Computed values

ScMo5 (#12), (001) in-plane biaxial strain of -1.5% / r²SCAN / V/N: 15.9 Å^3/atom
Al4Te3SeAt4 (#1), at 2 GPa / PET-MAD-S 1.6+D3(BJ) (machine-learned potential) / V/N: 32.1 Å^3/atom
P (#10) / rVV10 / V/N: 20.8 Å^3/atom; vs experiment: P (Cmce): volume = 19.03 Å³/atom (293 K, diffraction)
Sc2Ga2AlN5 (#160) / GGA-PBEsol / V/N: 12.3 Å^3/atom